First-principles data

A neutral missing Te atom ($\mathrm{V_{Te}}$) (site 2 of 6) in a sheet of InGa$_{2}$Te$_{3}$ (simulation box of 36 atoms) was studied in r²SCAN-L, where its calculated largest E$_{g}$ near the Fermi energy equals 1.417 eV and its calculated occupied-unoccupied gap equals 1.417 eV. The neutral point defect Xe(i) in orthorhombic HfSnTe4 in Cmc2_1, no. 36 (36-atom supercell) was studied in HSEsol, where its calculated largest E$_{g}$ near the Fermi energy equals 0.769 eV and its calculated occupied-unoccupied gap equals 0.769 eV. Within CAM-B3LYP+SOC, monoclinic ordered PbS$_{0.75}$Te$_{0.25}$ in Cm (remark: doubtful: the k-points may have missed a band edge, or a crossing of bands) is found to have a calculated largest E$_{g}$ near the Fermi energy of 2.646 eV and a calculated occupied-unoccupied gap of 2.646 eV. trigonal TlHgInCl$_{6}$ in P312 was studied in hybrid DFT (HSE06), where its calculated largest E$_{g}$ near the Fermi energy equals 3.634 eV and its calculated occupied-unoccupied gap equals 3.634 eV. Within DD-RSH-CAM, an As atom occupying a Mg lattice site ($\mathrm{As_{Mg}}$) in cubic MgO in Fm-3m (1 of 27 replaced) is found to have a calculated largest E$_{g}$ near the Fermi energy of 3.773 eV, a calculated occupied-unoccupied gap of 2.186 eV, a net spin magnetic moment per cell of 1 μB and a maximum local spin moment of 0.398 μB. Experiment gives undoped MgO (rock salt, Fm-3m) a band gap of 7.7 eV. Neutral O at an interstitial site ($\mathrm{O_{i}}$) in trigonal ordered Sn$_{0.0625}$Si$_{0.4375}$Ge$_{0.5}$ in P3m1 (simulation box of 32 atoms) was studied in hybrid DFT (HSE06), where its calculated largest E$_{g}$ near the Fermi energy equals 0.771 eV and its calculated occupied-unoccupied gap equals 0.771 eV. Within DFT (r2SCAN), a neutral missing Se atom ($\mathrm{V_{Se}}$) (site 5 of 6) in trigonal Cd$_{5}$ZnSe$_{6}$ in P3m1 (simulation box of 36 atoms) is found to have a calculated largest E$_{g}$ near the Fermi energy of 1.253 eV and a calculated occupied-unoccupied gap of 1.253 eV. Within ωB97X, trigonal Mg$_{3}$Pb$_{3}$P$_{2}$TeO$_{14}$ in P321 is found to have a calculated largest E$_{g}$ near the Fermi energy of 9.565 eV and a calculated occupied-unoccupied gap of 9.565 eV. In experiments on it, the band gap is 4.96 eV (trigonal). Within hybrid DFT (HSE06), a neutral Sn vacancy (next to 6 S) in a sheet of Sn4TeS7 (36-atom cell) is found to have a calculated largest E$_{g}$ near the Fermi energy of 1.477 eV and a calculated occupied-unoccupied gap of 1.477 eV. Within hybrid DFT (HSE06), rock-salt GaN in Fm-3m is found to have a calculated largest E$_{g}$ near the Fermi energy of 1.940 eV and a calculated occupied-unoccupied gap of 1.940 eV. In the lab, GaN (wurtzite, P63mc) shows a band gap of 3.4 eV (at Γ). A Se atom occupying an O lattice site ($\mathrm{Se_{O}}$) (site 4 of 4) in orthorhombic SrPbHf$_{2}$O$_{6}$ in Amm2 (1 of 18 replaced) was studied in hybrid DFT (HSE06), where its calculated largest E$_{g}$ near the Fermi energy equals 4.044 eV and its calculated occupied-unoccupied gap equals 4.044 eV. monoclinic CoC$_{14}$N$_{2}$H$_{18}$O$_{5}$ in Pm was studied in DFT (LDA) (remark: doubtful), where its calculated largest E$_{g}$ near the Fermi energy equals 0.892 eV. Within hybrid DFT (HSE06), an Al atom occupying a Cd lattice site ($\mathrm{Al_{Cd}}$) (site 3 of 4) in triclinic Cd$_{4}$Zn$_{2}$SeTe$_{5}$ in P1 (1 of 8 replaced) is found to have a calculated largest E$_{g}$ near the Fermi energy of 1.056 eV and a calculated occupied-unoccupied gap of 0.000 eV. Within r²SCAN+rVV10, a Cr atom occupying an Al lattice site ($\mathrm{Cr_{Al}}$) in β-Al$_{2}$TiO$_{5}$ in Cmcm (with 25% chromium) is found to have a calculated largest E$_{g}$ near the Fermi energy of 1.242 eV and a calculated occupied-unoccupied gap of 1.242 eV. A Ni atom occupying a Si lattice site ($\mathrm{Ni_{Si}}$) in orthorhombic ZnSiO$_{3}$ in Ibam (1 of 8 replaced) was studied in DFT-PBEsol, where its calculated largest E$_{g}$ near the Fermi energy equals 1.776 eV and its calculated occupied-unoccupied gap equals 0.000 eV. Within hybrid DFT (HSE06), rhombohedral KLaIn$_{2}$Cl$_{6}$ in R3 is found to have a calculated largest E$_{g}$ near the Fermi energy of 4.333 eV and a calculated occupied-unoccupied gap of 4.333 eV. monoclinic HfGaF$_{5}$ in C2/c was studied in hybrid DFT (HSE06), where its calculated largest E$_{g}$ near the Fermi energy equals 5.144 eV and its calculated occupied-unoccupied gap equals 5.144 eV. Neutral antisite Sr on the Te sublattice ($\mathrm{Sr_{Te}}$) in monoclinic SrTeO$_{4}$ in C2/c (simulation box of 24 atoms) was studied in DFT-PBEsol (remark: doubtful: two programs disagree under PBEsol), where its calculated largest E$_{g}$ near the Fermi energy equals 1.346 eV. A neutral Te vacancy (site 5 of 7) in Be3Zn4Te7 in R3m (42-atom cell) was studied in TPSSh, where its calculated largest E$_{g}$ near the Fermi energy equals 1.465 eV and its calculated occupied-unoccupied gap equals 1.465 eV. Within M06, Zr substituting for Cu in delafossite CuGaO2 in R-3m (25% Zr) (remark: doubtful: the moment doesn't fit the electron count, so bands are partly filled on this k-mesh) is found to have a calculated largest E$_{g}$ near the Fermi energy of 1.285 eV, a calculated occupied-unoccupied gap of 0.000 eV, a net spin magnetic moment per cell of 1.148 μB and a maximum local spin moment of 0.417 μB. Measurements on undoped CuGaO2 (R-3m) find a band gap of 2.55 eV (powder, optical absorption). Within WC, Bi substituting for Hg in Mg3Cd2HgTe6 in P3m1 (1 in 4) is found to have a calculated largest E$_{g}$ near the Fermi energy of 0.600 eV and a calculated occupied-unoccupied gap of 0.000 eV. A Tl atom occupying an In lattice site ($\mathrm{Tl_{In}}$) (4-fold site) in orthorhombic Ba$_{2}$In$_{2}$O$_{5}$ (with 12.5% thallium) was studied in r²SCANh, where its calculated largest E$_{g}$ near the Fermi energy equals 1.913 eV and its calculated occupied-unoccupied gap equals 1.913 eV. Experimentally, Ba2In2O5 (Ima2) has an optical gap of 2.94 eV (at an unstated temperature, by diffuse reflectance spectroscopy, on a polycrystal). Zn2SnSe4 in I-42m was studied in hybrid DFT (HSE06), where its calculated largest E$_{g}$ near the Fermi energy equals 2.055 eV and its calculated occupied-unoccupied gap equals 2.055 eV. Within DD-r²SCANH, Cd substituting for Si (site 2 of 2) in 4H-SiC in P63mc (1 in 16) is found to have a calculated largest E$_{g}$ near the Fermi energy of 1.444 eV and a calculated occupied-unoccupied gap of 0.000 eV. Measurements on undoped SiC (4H, P63mc) find a band gap of 3.2 eV (scanning tunnelling spectroscopy). Within hybrid DFT (HSE06), a C atom occupying an O lattice site ($\mathrm{C_{O}}$) in ceria (CeO$_{2}$) (1 of 32 replaced) is found to have a calculated largest E$_{g}$ near the Fermi energy of 1.221 eV, a calculated occupied-unoccupied gap of 0.689 eV, a net spin magnetic moment per cell of 2 μB and a maximum local spin moment of 0.790 μB. Experimentally, undoped CeO2 (Fm-3m) has an optical gap of 3.25 eV (from O 2p to Ce 4f states, at an unstated temperature, by diffuse reflectance). C substituting for Ge in GeS2 in P42/nmc (1 in 8) was studied in HISS, where its calculated largest E$_{g}$ near the Fermi energy equals 2.055 eV and its calculated occupied-unoccupied gap equals 2.055 eV. Experimentally, undoped GeS2 (phase not stated) has a band gap of 3.4 eV. Within r²SCAN50, a Tl atom occupying an In lattice site ($\mathrm{Tl_{In}}$) in tetragonal ordered CuIn$_{0.5}$Al$_{0.5}$Se$_{2}$ in I-42m (1 of 4 replaced) is found to have a calculated largest E$_{g}$ near the Fermi energy of 3.173 eV and a calculated occupied-unoccupied gap of 3.173 eV. Sn substituting for Ge in Sr2AlGeAs in P-1 (1 in 6) was studied in hybrid DFT (HSE06), where its calculated largest E$_{g}$ near the Fermi energy equals 0.578 eV and its calculated occupied-unoccupied gap equals 0.578 eV. Sc substituting for La in fergusonite LaNbO4 in C2/c (12.5% Sc) was studied in DFT (r2SCAN), where its calculated largest E$_{g}$ near the Fermi energy equals 4.113 eV and its calculated occupied-unoccupied gap equals 4.113 eV. Experiment gives undoped LaNbO4 (monoclinic fergusonite, C2/c) a band gap of 4.35 eV (powder, UV-vis diffuse reflectance). A neutral Ge-on-Si antisite (next to 2 Ge and 2 Si) in SnGeSi6 in Amm2 (64-atom cell) was studied in DFT (r2SCAN), where its calculated largest E$_{g}$ near the Fermi energy equals 0.249 eV and its calculated occupied-unoccupied gap equals 0.249 eV. In2Al6AsSb7 in P3m1 was studied in v2-sregTM, where its calculated largest E$_{g}$ near the Fermi energy equals 0.270 eV and its calculated occupied-unoccupied gap equals 0.270 eV. An Al atom occupying a Sb lattice site ($\mathrm{Al_{Sb}}$) in tetradymite-type Sb$_{2}$SeTe$_{2}$ (with 25% aluminum) was studied in DFT (LDA), where its calculated largest E$_{g}$ near the Fermi energy equals 0.418 eV and its calculated occupied-unoccupied gap equals 0.418 eV. When undoped Sb2SeTe2 (R-3m) is measured, the band gap is 0.34 eV (296 K, optical transmission).